CaCu2Al (P6_3/mmc) | r²SCAN | volume: 19.2 Å³/atom
In4N2PSb (P3m1), biaxial ε∥ = -1%, (0001) plane | GAM | volume: 23.3 Å³/atom
hafnium silicate (F-43m) | GGA-PBEsol | volume: 23.1 Å³/atom; vs measured: HfSiO4 (I41/amd): volume 10.73 Å³/atom (diffraction)
TiGaB (P-6m2), +1% biaxial strain in the (0001) plane | OFR2 | volume: 12.2 Å³/atom
CsCa4As3 (P4/mmm) | MS0 | volume: 37.3 Å³/atom
orthorhombic copper germanate (Pmma) | HSE06+D3(BJ) (remark: not the ground state) | volume: 11.8 Å³/atom; vs measured: volume 11.95 Å³/atom (diffraction)
Zr3S3Se2Te (Cm) | rVV10 | volume: 25.8 Å³/atom
beta-CdP2 (P43212) | GGA-PBEsol | volume: 22.8 Å³/atom; vs measured: volume 23.04 Å³/atom (diffraction)
BaAuO2 (P6_3/mmc) | MACE-MPA-0 (machine-learned potential) | volume: 23.9 Å³/atom
Hf2GaP (P6_3/mmc) | r2SCAN-L | volume: 19.0 Å³/atom
polonium dioxide (Fm-3m) | HISS+SOC | volume: 13.2 Å³/atom; vs measured: volume 14.93 Å³/atom (diffraction)
BaSrMgAs2 (Cmc2_1), under an applied pressure of 1.5 GPa | GGA-PBEsol | volume: 28.5 Å³/atom